Simulation summary

| compound | symmetry | case | experiment | functional | bulk modulus [GPa] |
|---|---|---|---|---|---|
| PdCsO6Br | P312 | using the CsPdO6I cell parameters | - | DFT (PBEsol) | 41 |
| Ag2MnGeSe4 | I-42m | - | - | PET-OMat-S (machine-learned potential) | 49 |
| scandium ruthenium aluminum oxide (Sc2RuAlO6) | R-3 | - | - | MACE-MPA-0 (machine-learned potential) | 160 |
| ordered HfSnS3.5Se0.5 | P3m1 | - | - | rVV10 | 37 |
| gold zinc germanide (Au5Zn4Ge) | P4/mmm | - | - | DFT (PBEsol) | 133 |
| Fe-Co-Pt-Ni compound FeCoPtNi5 | Pmm2 | - | - | PET-OMat-S (machine-learned potential) | 192 |
| Sc6O6SeS2 | P-31m | - | - | DFT (PBEsol) | 144 |
| ordered Hg0.5Zn0.5Se0.5Te0.5 | P3m1 | - | - | Stillinger-Weber (force field) | 53 |
| PNO | Cc | - | PNO (cristobalite-type, I-42d): bulk modulus = 59.8 GPa (single crystal, 298 K, fourth-order Birch-Murnaghan fit to 55 GPa, single-crystal X-ray diffraction) | DFT (PBEsol) | 50 |
| barium aluminum indium oxide (BaAl2In2O7) | P63/m | pressure: 4.5 GPa | - | DFT (PBEsol) | 153 |
| Ti-Ru-Cu compound Ti3Ru2Cu | P4/mmm | - | - | PET-MAD-S 1.6 (machine-learned potential) | 139 |
| Pd-Fe compound Pd3Fe | P63/mmc | - | Pd3Fe (atomically ordered cubic (Cu3Au type), Pm-3m): bulk modulus = 183 GPa (high-pressure powder neutron diffraction) | EAM (force field) | 191 |
| NiPtGeSi | Pm | - | - | SevenNet-0 (machine-learned potential) | 149 |
| K2BaPb2Te4 | C2/m | - | - | PET-OMat-S (machine-learned potential) | 13 |
| W-Pt compound W3Pt | Pm-3n | using the Nb3Pt cell parameters | - | MACE-MPA-0 (machine-learned potential) | 142 |
| W2Ru5Al | Amm2 | - | - | DFT (PBEsol) | 305 |
| AlIn5P4Sb2 | P3m1 | - | - | PET-OMAD-S (machine-learned potential) | 56 |
| Pd-Co-Ir compound Pd4CoIr7 | C2 | - | - | MACE-MPA-0 (machine-learned potential) | 271 |
| Hf-Cu compound Hf4Cu3 | I4/mmm | - | - | PET-OMAD-S (machine-learned potential) | 119 |
| Mn-Fe-Co-Ni compound MnFeCo2Ni4 | Pmm2 | - | - | PET-OMat-S (machine-learned potential) | 176 |
| Ti5CuAl4 | P4/mmm | - | - | SevenNet-l3i5 (machine-learned potential) | 108 |
| Mo-Co-Cu compound MoCo2Cu | I4/mmm | - | - | MACE-MPA-0 (machine-learned potential) | 239 |
| rock-salt titanium carbide | Fm-3m | - | bulk modulus = 242 GPa (cubic, polycrystal, 293 K) | DFT (r2SCAN) | 262 |
| BaPbHgO2Br2 | Cm | - | - | MACE-MPA-0+D3(BJ) (machine-learned potential) | 35 |